Computed values

[hybrid DFT (HSE06)] cubic NiMg3O4 [Pm-3m, no. 221]: HSE06 birefringence at 248 nm = 0.000, n(248 nm, HSE06) = 2.07
[DFT (r2SCAN)] monoclinic ZnIrPr2 [P2_1/m, no. 11]: formation energy = -0.57 eV atom⁻¹
[Boltzmann equation in r2SCAN] tetragonal CaSr4O5 [I4/m, no. 87]: coherence fraction κC/(κP + κC) at 300 K from r2SCAN BTE calculations = 5.57 %, κL,max/κL,min at 300 K (r2SCAN, BTE) = 1.06, minimum principal component of κph(300 K) from the BTE at the r²SCAN level = 6.32 W/m·K, mean relative phonon linewidth at 300 K (BTE, r2SCAN) = 3.88 %, Tr(κL)/3 (r2SCAN, T = 300 K) = 6.44 W/m·K
[strained cells' stresses (r2SCAN)] monoclinic CdAg2SiTeS3 [Cm, no. 8]: longitudinal modulus used as AMSET input = 75 GPa
[r2SCAN+rVV10] trigonal Hg4Se3S [P3_221, no. 154]: density = 8.70 g/cm³, decomposition energy (negative if stable) = 5 meV per atom, cohesive energy Ec = 2.01 eV atom⁻¹
[DFT (r2SCAN)] hexagonal Ni3YSi2 [P6/mmm, no. 191]: site magnetic moment (max.) = 0.24 μ_B, magnetisation μ0M = 0.11 T, magnitude of the spin polarisation P at the Fermi energy = 3 %
[r2SCAN+rVV10] Hg3ZnS4 [P-43m], (100) surface: ionization potential = 5.78 eV
[G0W0 with spin-orbit coupling] ZrCuSiAs-type ZnLaAsO: theoretical energy band gap = 1.51 eV; vs experimental value: band gap = 1.5 eV (tetragonal ZrCuSiAs-type, quoted from earlier work)